At the HSEsol level, orthorhombic ordered Sn0.5Ge0.5O2 [Cmmm] shows a computed energy band gap of 2.80 eV.

Experimentally, NaBr (Fm-3m) has a band gap of 7.7 eV (single crystal). According to PBE+D3(BJ), B1 sodium bromide has a computed energy band gap of 4.26 eV.

At the DFT (LDA) level, hexagonal ordered Ta0.5Nb0.5Te2 [P-6m2] (+1% (0001) biaxial strain) shows a computed energy band gap of 0.00 eV.

According to WC, monoclinic ordered Ga0.875Al0.125Sb0.375As0.625 [Cm] has a computed energy band gap of 0.00 eV.

Experiment gives ZrO2 (P42/nmc) a band gap of 5.8 eV (tetragonal). At the B3LYP level, t-zirconia shows a computed energy band gap of 5.98 eV.

At the DFT (r2SCAN) level, rhombohedral Bi5 Sb3 [R3m] shows a computed energy band gap of 0.00 eV.

Measurements on InTe (tetragonal TlSe-type, I4/mcm) find a band gap of 0.4 eV (77 K, scanning tunnelling spectroscopy). At the LAK level, cubic indium monotelluride [Fm-3m] shows a computed energy band gap of 0.00 eV.

According to DFT (PBE), rhombohedral Li2 Nb1 O6 P1 [R3] (using the Li2NbSbO6 cell parameters) has a computed energy band gap of 2.18 eV.

According to HSE06@PBE, a two-dimensional structure of ordered In0.5Ga0.5Se has a computed energy band gap of 2.47 eV.

Experimentally, MgGeO3 (Pbca) at ambient pressure has an optical gap of 5.68 eV (polycrystal, 295 K, diffuse reflectance). At the HSE06@PBE level, clinoenstatite-type magnesium metagermanate (at a pressure of 6 GPa) shows a computed energy band gap of 4.34 eV.

At the DFT (PBEsol) level, CuGe2Zn3O6 [P4mm] (at 3 GPa) shows a computed energy band gap of 0.00 eV.

As measured, unstrained V2O5 (Pmmn) has a band gap of 2.3 eV. According to RPBE, tetragonal vanadium pentoxide [I4/mmm] (using the Ta2O5 cell parameters) has a computed energy band gap of 0.00 eV.

Measurements on unstrained W0.5Mo0.5S2 (alloy, P63/mmc) find a band gap of 1.4 eV (photoluminescence at ambient conditions). According to GFN1-xTB (tight binding), monoclinic ordered W0.5Mo0.5S2 [Cm] (-3.6% (100) biaxial strain, out-of-plane dimension fixed) has a computed energy band gap of 1.52 eV.

At the HSE06@PBE level, ZnSiSe3 [Cm] (at 1 GPa) shows a computed energy band gap of 1.13 eV.

At the WC level, SnSi2O6 [C222] shows a computed energy band gap of 3.17 eV.

According to DFT (PBE), monoclinic La4 O9 Y2 [C2/m] (+3% (001) biaxial strain) has a computed energy band gap of 3.89 eV.